Calculated properties

[r2SCAN meta-GGA] CaLa8Hf15Ir16 (space group P-4m2): bulk modulus = 131 GPa
[an optimally tuned hybrid (PBE-based)] SiC₆P₂H₁₈Cl₄ (space group P2₁/c): theoretical excess of the least direct gap over the band gap, by the optimally tuned hybrid = 0.00 eV, tuned share of exact exchange at short range = 42.6 %, spread of the Wannier function that it's tuned on = 1.38 Å²
[r2SCAN meta-GGA] Gd₂InGe₂ (space group P4/mbm): bulk modulus = 70 GPa
[r²SCAN+rVV10] AuAlTeS (space group Cc): bulk modulus = 29 GPa
[r2SCAN meta-GGA] Mo2O4(P2O7) (space group Pnma): formation energy = -2.17 eV/atom
[r2SCAN meta-GGA] eta-Mo₄Co₂C(111) surface: adsorption energy of H by r2SCAN = -0.84 eV
[r2SCAN meta-GGA] n = 2 Ruddlesden–Popper Sr₃Ti₂O₇(110) surface: surface energy = 1.08 J/m2
[r2SCAN meta-GGA] PbHf(BO₃)₂ (space group R-3): net magnetic moment = 0.00 μB/atom
[r2SCAN meta-GGA] Zr3AlO (space group Cmcm): shear modulus = 81 GPa, Young's modulus = 205 GPa
[DFT (PBEsol)] Au2Ga (space group Cmc21): formation energy = -0.18 eV/atom
[r2SCAN meta-GGA] YFe₂GaC(112) surface (space group Cmcm): work function = 4.03 eV
[r2SCAN meta-GGA] ZrSb₂ (space group Pnma): volume = 24.3 Å³/atom; vs lab value: ZrSb2 (Pnnm): volume 24.13 Å³/atom (diffraction)
[r2SCAN meta-GGA] CaAg₅In(011) surface (space group Pnma): work function = 3.79 eV
[r²SCANh] Cu₁₈Sc₁₇MoO₃₆ (space group P-3m1): formation energy = -2.57 eV/atom
[r2SCAN meta-GGA] Er₂UCo₂ (space group C2/m) (remark: 4f levels left out): theoretical band gap = 0.00 eV
[r2SCAN meta-GGA] Ta3MoCo2 (space group Fmm2): energy of the cheapest swap of two unlike atoms = -0.03 eV
[r2SCAN meta-GGA] Pd₄Zn (space group R-3m): volume = 14.7 Å³/atom
[r2SCAN meta-GGA] Ti5NbO12 (space group C2/m): mean linear thermal expansion at 300 K in the full quasi-harmonic approximation by r2SCAN = 10.8 10⁻⁶/K, share of the positive part of the expansion at 300 K that modes with a negative Grüneisen parameter cancel, by r2SCAN = 1 %, lowest thermal expansion in any direction at 300 K by r2SCAN = 7.8 10⁻⁶/K, highest thermal expansion in any direction at 300 K by r2SCAN = 11.1 10⁻⁶/K
[r2SCAN meta-GGA] NeY₄Hf₄N₇ (space group R3m), ISPIN = 1: formation energy = -1.40 eV/atom
[r²SCAN+rVV10] RbNa₃Tl (space group Cmmm): volume = 41.6 Å³/atom
[r2SCAN meta-GGA] Li5TaO5 (space group C2/m), (010) surface: surface energy = 0.72 J/m2
[r²SCAN+rVV10] Y3ThSb4 (space group Cmmm): shear modulus = 42 GPa, Young's modulus = 105 GPa
[HSE06 hybrid DFT] Cu₂BeSiTe₄ (space group I-4): net magnetic moment = 0.00 μB/atom
[HSE06 with spin-orbit coupling where it matters, at 300 K] Y₄O₄S₃ (space group Amm2): density-of-states mass of the electrons in HSE06 = 0.86 mₑ